1. diantimony pentaselenide in C2/c: MACE-MPA-0 (machine-learned potential) V/N 29.7 Å^3/atom
2. In₂Rh in Cmc2₁, ε_[001] = +3%, uniaxial: hybrid DFT (HSE06) V/N 22.1 Å^3/atom
3. La2AuZn3 in Pmm2: HSE03 V/N 23.6 Å^3/atom
4. Al₂Ga₂N₃P in P3m1, ε_[11̄00] = +2.4%, uniaxial: DFT (PBEsol) V/N 13.0 Å^3/atom
5. MnCo₃Fe₂ in P4mm: DFT (PBEsol) (remark: doubtful) V/N 10.3 Å^3/atom
6. β-gallium mononitride, ε_[111] = +0.75%, uniaxial: WC V/N 11.5 Å^3/atom; vs measured: unstrained GaN (P63mc): volume = 11.52 Å³/atom (diffraction)
7. Sn₂HfSSe₅ in P3m1: r²SCAN+rVV10 V/N 25.4 Å^3/atom
8. Ti₆N in Cmmm: PBEsol+U V/N 15.5 Å^3/atom